First-principles data

| formula | symmetry | case | experiment | functional | remark | result |
|---|---|---|---|---|---|---|
| orthorhombic ZnCo₃La₄ | Pmm2, No. 25 | - | - | PBEsol | - | average volume per atom 22.2 Å³/atom |
| monoclinic Ge₃Sn₂SiN₈ | Pm, No. 6 | - | - | LDA | - | electron effective mass m* 0.25 mₑ |
| Ti4Ru3Cu | C2/m | - | - | BEEF-vdW | doubtful: it includes the strain energy of another functional's geometry | heat of formation -0.56 eV atom⁻¹ |
| orthorhombic Ga₅Al₃Ca₂ | C222, No. 21 | - | - | HSE12+SOC | - | DOS within ~0.2 eV of E_F 0.186 states/eV per atom |
| cubic VCo | Pm3̄m, No. 221 | +0.5% [110] uniaxial strain | - | PBEsol+DMFT | - | maximum long-time d-shell magnetic moment in the paramagnetic phase 0.739 Bohr magnetons; maximum equal-time d-shell moment 1.956 Bohr magnetons; mass enhancement m*/m 2.037 |
| Ni2MnFe | Pmmm | - | - | MEAM (force field) | - | average volume per atom 11.6 Å³/atom |
| C40 TiSi₂ | P6₂22, No. 180 | +1.5% [11̄00] uniaxial strain | TiSi2 (P6422): a = 4.71, c = 6.53 Å (film, convergent-beam electron diffraction with pattern matching); unstrained TiSi2 (orthorhombic, Fddd): density = 3.9 g/cm³ | r2SCAN | - | unit-cell parameter a 4.756 Å; c-axis lattice parameter 6.553 Å; calculated density 4.072 g cm⁻³; mean NN distance 2.565 Å; minimum distance from Ti to its nearest neighbors 2.585 Å; maximum first-shell bond length around titanium 2.801 Å |
| orthorhombic Li₃PO₄ | Pnma, No. 62 | +2% (010) biaxial strain | unstrained Li3PO4 (γ, Pnma): band gap = 8.0 eV (single crystal) | r2SCAN+D3(BJ)-ATM | - | computed E_g^dir 6.598 eV |
| monoclinic CoCl₃ | C2/m, No. 12 | - | - | RPA@r2SCAN | - | heat of formation -0.75 eV atom⁻¹ |
| tetragonal Ga₂CoIr₂FeMn₂ | P4̄m2, No. 115 | - | - | MACE-MPA-0 (machine-learned potential) | - | compression modulus 187 GPa |
| monoclinic Zn₄SSeTe₂ | C2/m, No. 12 | - | - | r2SCAN | - | DOS within ~0.2 eV of E_F 0.233 states/eV per atom |
| tetragonal Ni₉Mn₂Hf | P4/mmm, No. 123 | under uniaxial strain of +1.5% in the [100] direction, other dimensions fixed | - | r2SCAN+rVV10 | - | net spin moment 0.95 μB/atom |
| tetragonal GeSiO₄ | P4̄2₁m, No. 113 | -0.8% (001) biaxial strain | - | rigid-ion Morse (force field) | - | average volume per atom 8.8 Å³/atom |
| Cs2LiAlH6 | Fm-3m | on the lattice of Rb2LiAlH6 | - | HSE06+BSE | - | median photon energy hν for optical transitions 5.933 eV |
| rhombohedral NaNCO | R3m, No. 160 | -1.2% (0001) biaxial strain | - | PBEsol | without LO-TO splitting | ω_max(Γ) 2275 cm-1 |
| CuGeO3 | R3c | - | - | LDA+SOC | - | DOS within ~0.2 eV of E_F 0.494 states/eV per atom; maximum local spin moment 0.604 Bohr magnetons; maximum absolute m_orb over all atomic sites 0.083 Bohr magnetons |
| tetragonal In₂Au₄Ca | I4/mmm, No. 139 | -1% (100) biaxial strain | - | M06-SX | - | computed energy gap 0.00 eV |
| tetragonal Al₂CdZr | P4/mmm, No. 123 | in the ZrGaAl₂ lattice | - | PBEsol | - | elastic constant C13 77.39 GPa; elastic constant C33 233.4 GPa; elastic constant C44 83.54 GPa; VRH Poisson's ratio 0.248; aggregate compressional wave velocity V_P 6.367 km s⁻¹; polycrystalline transverse sound velocity 3.688 km s⁻¹ |
| rhombohedral LaFCl₂ | R3m, No. 160 | - | - | r2SCAN+D3(BJ) | - | average volume per atom 23.8 Å³/atom |
| rhombohedral C₃H₁₂GaN | R3m, No. 160 | external pressure of 8 GPa | C3H12GaN (R3m) at ambient pressure: volume = 9.78 Å³/atom (150 K, diffraction) | rev-vdW-DF2 | - | average volume per atom 6.8 Å³/atom |
| trigonal Al₃Sr₃Si₂SbO₁₄ | P321, No. 150 | -0.75% (0001) biaxial strain | - | HSE06 | - | ε_zz (z normal to the (0001) plane) 0.549 % |
| orthorhombic SnGe₁₁ | C222, No. 21 | under biaxial strain of -1.5% in the (010) plane, other dimensions fixed | - | r2SCAN | - | mean NN distance 2.452 Å; minimum distance from Ge to its nearest neighbors 2.437 Å; maximum first-shell bond length around germanium 2.575 Å |
| trigonal ReLi₂Cl₆ | P3̄1m, No. 162 | - | - | rVV10 | not the ground state | heat of formation -1.37 eV atom⁻¹ |
| tetragonal YLaCu₂S₄ | I4̄m2, No. 119 | - | - | PET-MAD-S 1.6 (machine-learned potential) | - | average volume per atom 20.6 Å³/atom |